DFT results

NaGdS2 (R-3m) by hybrid DFT (HSE06) -> computed band-gap energy 3.24 eV; vs measured: NaGdS2 (R-3m): band gap 3.76 eV (doped, band edge in photoluminescence excitation)